Calculated properties

As measured, SiC (β, cubic, F-43m) has a formation enthalpy of -65.3 kJ/mol (298 K).
Task: estimate the PET-MAD-S 1.6 (machine-learned potential) result for 2H-SiC (#186) (wurtzite input cell) (remark: doubtful: it includes the strain energy of another functional's geometry).
Answer: E_f -0.33 eV atom⁻¹

Task: estimate the RPBE result for Cu3Se2Te (#156) (remark: doubtful: it includes the strain energy of another functional's geometry).
Answer: E_f 0.06 eV atom⁻¹

As measured, Si (Fd-3m) has a volume of 20.02 Å³/atom (diffraction).
Q: What does LDA give for Si (Cmcm)?
A: The cell volume per atom is 15.4 A^3/atom.

Q: What does PBE give for HfSiN2 (#123)?
A: The E_f is -0.56 eV atom⁻¹.

Q: What does PBEsol give for rhombohedral TiBaO3 (#160) (+1.5% biaxial strain parallel to (0001))?
A: The strain energy is 5.203 meV per atom and the half-trace of the in-plane stress tensor (compression negative) is 4.508 GPa.

Q: What does PBE+D3(BJ) give for Ag2ZnIn2S5 (P3m1) (+3% biaxial strain in the (0001) plane)?
A: The cell volume per atom is 25.0 A^3/atom.

Task: estimate the MACE-MPA-0 (machine-learned potential) result for Mn4ScNaAs4 (#12) (+1% biaxial strain parallel to (010)).
Answer: cell volume per atom 16.7 A^3/atom

Task: estimate the MACE-MPA-0 (machine-learned potential) result for Cs6OCl4 (#167) (uniaxial strain ε = -1% along [0001]).
Answer: strain energy 0.282 meV per atom and σ_uniaxial (tensile > 0) -0.221 GPa

Task: estimate the PBE0@PBE result for Au2Cs2Br3Cl3 (#42).
Answer: calculated smallest direct gap 1.984 eV

Q: What does PBE give for LaSc3N4 (Cmmm)?
A: The cell volume per atom is 13.3 A^3/atom.

Q: What does r2SCAN give for NiMoSi (#216)?
A: The D(E) averaged from about 0.2 eV below to about 0.2 eV above EF is 0.426 states/eV per atom, the average vF is 1.730 10⁵ m/s, the spin polarization around the Fermi energy is 35.97 % and the highest spin moment of any atom is 1.338 Bohr magnetons.

Task: estimate the SCAN result for HfSiC2 (#186) (remark: doubtful: it includes the strain energy of another functional's geometry).
Answer: E_f -0.18 eV atom⁻¹

Q: What does r2SCAN give for Sb4O4SeTe (#12)?
A: The calculated smallest direct gap is 0.375 eV.

Task: estimate the PBEsol result for AlGaBiInSb4 (#39).
Answer: E_f 0.06 eV atom⁻¹

Task: estimate the PET-OMAD-S (machine-learned potential) result for Al4PAs3 (#6).
Answer: Debye temperature derived from elastic moduli 386.9 K

Q: What does SevenNet-l3i5 (machine-learned potential) give for TiSiO4 (#3) (uniaxial strain ε = -1.5% along [001])?
A: The lowest Γ-point phonon frequency excluding acoustic modes (imaginary reported as negative) is 13.71 cm^-1.

As measured, PbSe (NaCl type, Fm-3m) at ambient pressure has a band gap of 0.26 eV (at L).
Q: What does GW (G0W0 from PBE) give for clausthalite (PbSe) (P = 0.5 GPa)?
A: The calculated bandgap energy is 0.57 eV.

Task: estimate the rSCAN result for BaCaMg4Bi4 (P2/m).
Answer: calculated smallest direct gap 0.838 eV

Q: What does HSE06@PBE give for a 2D form of MoSe2?
A: The EA is 3.47 eV.

Task: estimate the PET-MAD-S 1.6 (machine-learned potential) result for NbTaN2 (#187) (+1% biaxial strain parallel to (11-20)).
Answer: strain energy 3.428 meV per atom and half-trace of the in-plane stress tensor (compression negative) 5.103 GPa

Task: estimate the HSE06@PBE result for a 2D form of Mo3WO12 (biaxially strained in plane by -2%) (remark: doubtful).
Answer: EA 6.83 eV

As measured, In7Pt3 (Im-3m) has a = 9.435 Å (D8f).
Q: What does r2SCAN give for In7Pt3 (#229)?
A: The a is 9.517 Å, the mass density is 10.70 g/cm^3 and the avg. NN distance rNN is 2.796 Å.

Q: What does PBEsol give for CoFeCa2O6 (#225)?
A: The cell volume per atom is 10.2 A^3/atom.

Q: What does PBE give for Li2TaVO6 (P4/m) (on the lattice of Li2TaNbO6)?
A: The avg. NN distance rNN is 2.040 Å and the average of the 6 shortest interatomic distances from the V site is 1.931 Å.